{"formula": "ScAgGe₂", "sg": "P4/mmm, no. 123", "xc": "r2SCAN", "single-crystal elastic constant C11 [GPa]": 112, "single-crystal elastic constant C12 [GPa]": 91.1, "single-crystal elastic constant C13 [GPa]": 67.1, "single-crystal elastic constant C33 [GPa]": 155, "single-crystal elastic constant C44 [GPa]": 22.6, "single-crystal elastic constant C66 [GPa]": 37.7}
{"formula": "CoPd₄Pt₅", "sg": "P4/mmm, no. 123", "xc": "r2SCAN", "R(450 nm) [%]": 68, "R(550 nm) [%]": 72, "R(633 nm) [%]": 76, "R(650 nm) [%]": 76}
{"formula": "RuIrGa₂", "sg": "Fm-3m, no. 225", "xc": "r2SCAN", "ε_2^inter(3 eV)": 12, "ε_2^inter(5 eV)": 6.4}
{"formula": "tetragonal InTe", "sg": "I4/mcm", "xc": "HSE06+SOC", "smallest principal electron effective mass [m₀]": 0.19, "conduction-band effective mass along the heaviest axis [m₀]": 0.23, "conduction-band density-of-states effective mass [m₀]": 0.59, "conduction-band effective DOS at room temperature [cm⁻³]": 1.1e+19, "m_h* [m₀]": 0.28, "smallest principal hole effective mass [m₀]": 0.20, "experiment": "electron mass 0.09 m_e (tetragonal), hole mass 0.26 m_e (tetragonal)"}
{"formula": "TiFePd₄", "sg": "Cmmm, no. 65", "xc": "r2SCAN", "remark": "metallic, and in good metals electrons carry most of the heat", "K/G": 2.69, "longitudinal wave velocity [km s⁻¹]": 5.06, "v_t [km s⁻¹]": 2.52, "mean sound velocity v_m [km s⁻¹]": 2.83, "Debye temperature θ_D [K]": 345, "minimal lattice thermal conductivity (k_min) [W/m-K]": 0.94}
{"formula": "C₆H₈Na₂O₁₁S₂", "sg": "P-1, no. 2", "xc": "r²SCAN+rVV10", "a-axis hole effective mass [m₀]": 2.3, "hole effective mass m_h* at 19° from the b* axis [m₀]": 38}
{"formula": "ThV₂O₆(SeO₃)", "sg": "Pbcm, no. 57", "xc": "r2SCAN", "effective mass of electrons [m₀]": 5.80}
{"formula": "Sc3NiPd2", "sg": "P-3m1", "xc": "r2SCAN", "n(Sc 3d) per atom summed over filled states": 1.8, "normalized first moment of the occupied Sc 3d projected density of states about E_F [eV]": -2.36, "n(Ni 3d) per atom summed over filled states": 8.9, "normalized first moment of the occupied Ni 3d projected density of states about E_F [eV]": -1.92, "n(Pd 4d) per atom summed over filled states": 9.3, "normalized first moment of the occupied Pd 4d projected density of states about E_F [eV]": -3.84}
{"formula": "Cr₂MnCo₅", "sg": "I4/mmm, no. 139", "xc": "r2SCAN", "DOS(E_F) [per eV per atom]": 0.85}
{"formula": "SrYbF₅", "sg": "C2/c, no. 15", "xc": "r2SCAN", "⟨q_Bader⟩(Sr) [e]": 1.75, "⟨q_Bader⟩(Yb) [e]": 2.34, "⟨q_Bader⟩(F) [e]": -0.82}
{"formula": "NaMgAlH₆", "sg": "P4₂nm, no. 102", "xc": "HSE06", "calculated minimum vertical gap between the valence and conduction bands [eV]": 4.04, "calculated band gap in the presence of spin-orbit coupling [eV]": 3.88}
{"formula": "C₁₁H₁₂Br₂N₂Pd", "sg": "P-1, no. 2", "xc": "HSE06", "calculated E_g [eV]": 2.37}
{"formula": "Ti₆Ir₇Al₁₆", "sg": "Fm-3m, no. 225", "xc": "r2SCAN", "absorption cross section per unit volume of a small sphere in water from 400 to 700 nm [μm²/μm³]": 17, "absorption cross section per unit volume of a small sphere in water from 700 to 1350 nm [μm²/μm³]": 5.0}
{"formula": "KSn₂(PO₄)₃", "sg": "R-3, no. 148", "xc": "r2SCAN", "volume per atom [Å^3/atom]": 13.3, "experiment": "volume 13.13 Å³/atom (296 K, diffraction)"}
{"formula": "Zn₅Al₂", "sg": "P4/mbm, no. 127", "xc": "r2SCAN", "volume per atom [Å^3/atom]": 15.9}
{"formula": "VCu₄Zn₅", "sg": "P4/mmm, no. 123", "xc": "r2SCAN", "bulk modulus B [GPa]": 131}
{"formula": "ZrGeTe3", "sg": "Pnma", "xc": "r²SCAN+rVV10", "bulk modulus B [GPa]": 22}
{"formula": "Ba₅Ga₂Al₃Sn", "sg": "P-6m2, no. 187", "xc": "r2SCAN", "bulk modulus B [GPa]": 34}
{"formula": "Ti₂TaZn₆", "sg": "P6/mmm, no. 191", "xc": "r2SCAN", "worst-axis resistivity scaling figure of merit ρ_0 × λ [×10⁻¹⁶ Ω m²]": 34.8}
{"formula": "Sr₂ScF₇", "sg": "P2₁/c, no. 14", "xc": "HSE06", "calculated minimum vertical gap between the valence and conduction bands [eV]": 9.04, "calculated band gap in the presence of spin-orbit coupling [eV]": 9.00}
{"formula": "C₅H₁₂BaCl₂O₁₁P₂", "sg": "C2/m, no. 12", "xc": "r²SCAN+rVV10", "electron effective mass parallel to the layers [m₀]": 2.9, "conduction-band density-of-states effective mass [m₀]": 4.0, "conduction-band effective DOS at room temperature [cm⁻³]": 2e+20, "spacing of the two lowest CBs [eV]": 0.03, "hole density-of-states effective mass [m₀]": 15, "effective DOS N_v (T = 300 K) [cm⁻³]": 1.5e+21}
{"formula": "MgIn₁₂Bi₆", "sg": "R-3m, no. 166", "xc": "r²SCAN+rVV10", "R(450 nm) [%]": 75, "R(550 nm) [%]": 77, "R(633 nm) [%]": 79, "R(650 nm) [%]": 79}
{"formula": "Ag6BiCl12", "sg": "R-3", "xc": "r²SCAN+rVV10", "magnetic moment at the Ag site [μ_B]": 0.06}
{"formula": "SrLaPt₂P₂", "sg": "P-3m1, no. 164", "xc": "r2SCAN", "rigidity modulus [GPa]": 47.3, "tensile modulus [GPa]": 123, "Poisson's ratio ν": 0.30, "volumetric mass density [g cm⁻³]": 8.69, "bulk modulus [GPa]": 99.9, "Ranganathan–Ostoja-Starzewski anisotropy index": 0.36}